DFT results

DFT-HSE06 run on W3N2 (R-3c) finished: calculated band gap Eg = 0.0 eV
DFT-PBEsol run on PbPo (F-43m, #216) (remark: doubtful: the cell is unstable against strain in DFT) finished: single-crystal elastic constant C11 = 26.76 GPa, single-crystal elastic constant C12 = 25.06 GPa, single-crystal elastic constant C44 = -7.51 GPa
DFT-HSE06 run on KNa2P (Fm-3m, #225) finished: formation energy = -0.3 eV/atom
rVV10 run on CH2P4 (P1, #1) (remark: without LO-TO splitting) finished: ω_max(Γ) = 3057 cm⁻¹
DD-r²SCANH run on MgBe2Zn2Se5 (R3m, #160), on the lattice of MgBe2Zn2S5 finished: calculated minimum direct energy gap = 4.409 eV
HSE06+D3 run on Ga2Br4ICl (Cm, #8) finished: avg. NN distance at the Ga site (6 neighbors) = 2.550 Å
PET-MAD-S 1.6+D3(BJ) (machine-learned potential) run on ZrSnSSe3 (P3m1), at 0.5 GPa finished: lowest optical phonon frequency at Γ (imaginary shown as negative) = 25.82 cm⁻¹
DFT-HSE06 run on Ti5NbCN5 (P3m1) finished: N(E) within ~0.4 eV of EF = 0.284 states/eV per atom
MACE-MPA-0 (machine-learned potential) run on BaPtCdSn2 (Imm2, #44) finished: modulus of rigidity (Hill average) = 18.87 GPa, Hill-averaged Young's modulus = 50.01 GPa, Poisson's ratio νH in the Hill approximation = 0.326, isotropic aggregate VP = 2.982 km s⁻¹, polycrystalline shear wave velocity = 1.517 km s⁻¹, ΘD (elastic) = 167.4 K
BLYP run on Sb2Se5 (Fdd2, #43) (remark: doubtful: it relaxed to a cell whose proportions differ from the given one's by over 8%) finished: atomic volume = 44 Å3/atom
AM05 run on Na2HgBr2Cl2 (Cmmm, #65) (remark: doubtful) finished: directional harmonic mean hole mass ⟨1/mh*⟩⁻¹ = 1.074 mₑ
PBEsol+DMFT run on FeNi4 (Immm), +1.5% biaxial strain in the (100) plane finished: largest persistent d-electron local moment in the paramagnet = 2.433 Bohr magnetons, largest instantaneous d-shell magnetic moment = 2.706 Bohr magnetons
PET-MAD-S 1.6 (machine-learned potential) run on Cs2Nb2TeSSe4 (P1, #1) (remark: without LO-TO splitting) finished: ω_max(Γ) = 396 cm⁻¹
HSEsol run on Sr2AgAuPd2Si4 (C222) finished: N(E) within ~0.2 eV of EF = 0.311 states/eV per atom
DFT (LDA) run on BS (R3m) finished: calculated minimum direct energy gap = 3.092 eV
DFT-r2SCAN run on Ti2VMoC4 (P2/m, #10) finished: N(E) within ~0.2 eV of EF = 0.383 states/eV per atom
DFT-HSE06 run on BaLaSn2O6 (Fm-3m, #225), on the lattice of BaLaAl2O6 (remark: doubtful: the average over energy may be far from the value at the Fermi level itself, and can even change the other way) finished: N(E) within ~0.2 eV of EF = 0.153 states/eV per atom
DFT-PBEsol run on TaTi3Si4 (Pm, #6) finished: atomic volume = 15 Å3/atom
DFT-PBEsol run on K2AuF (R-3m, #166) finished: conduction-band effective mass = 0.48 mₑ
DFT-r2SCAN run on In2AlGaSe4 (P1), -1.6% biaxial strain in the (001) plane finished: ε∞ (isotropic average) = 8.771, n∞ (orientational average) = 2.962
DFT-PBEsol run on LiYTe2 (P3m1, #156) finished: conduction-band effective mass = 0.57 mₑ
DFT-HSE06 run on LaGa2 (P6/mmm) (remark: doubtful: it includes the strain energy of another functional's geometry) finished: formation energy = -0.8 eV/atom [experiment: formation enthalpy -207.6 kJ/mol (298 K, direct synthesis calorimetry)]
PET-MAD-S 1.6 (machine-learned potential) run on ordered Mg0.5Hg0.5Se (P-4m2, #115) finished: highest Γ-point phonon frequency of the simulation cell = 280.4 cm⁻¹
DFT-PBEsol run on stannite Cu2ZnGeSe4 (I-42m) finished: unit-cell edge length a = 5.562 Å, c-axis length = 11.10 Å, density ρ = 5.620 g/cm^3, mean nearest-neighbor separation = 2.389 Å [experiment: a = 5.606 Å (reported as stannite, Cu/Zn disorder likely, X-ray diffraction), density 5.52 g/cm³ (stannite, X-ray)]
DFT-PBEsol run on PtSn2 (Pnnm, #58) finished: N(E) within ~0.2 eV of EF = 0.468 states/eV per atom
DFT-PBEsol run on BaNi2Sn2O7 (I4/mmm, #139) (remark: not the ground state) finished: net magnetization = 0.3 μ_B/atom
rVV10 run on GaTe (R-3m, #166), +1.5% uniaxial strain along [11-20], other dimensions held finished: lowest optical phonon frequency at Γ (imaginary shown as negative) = 43.88 cm⁻¹
WC run on CuNi2Co3 (P4/mmm, #123), on the lattice of PtNi2Co3 finished: N(E) within ~0.2 eV of EF = 1.282 states/eV per atom, near-EF spin polarization = -75.47 %, maximum local spin moment = 1.801 Bohr magnetons
PET-MAD-S 1.6 (machine-learned potential) run on Ti3TaSn2 (P-3m1, #164) finished: B0 = 132 GPa
DFT-PBEsol run on Ti2VCu (P42/mmc, #131), on the lattice of Ti2VAu (remark: without LO-TO splitting) finished: ω_max(Γ) = 323 cm⁻¹
DFT-HSE06 run on CdZn3Se3Te (P3m1, #156), -0.75% uniaxial strain along [11-20] finished: calculated band gap Eg = 0.7 eV
SevenNet-0 (machine-learned potential) run on Zr4TiNbN6 (P3m1, #156) finished: lowest optical phonon frequency at Γ (imaginary shown as negative) = 80.34 cm⁻¹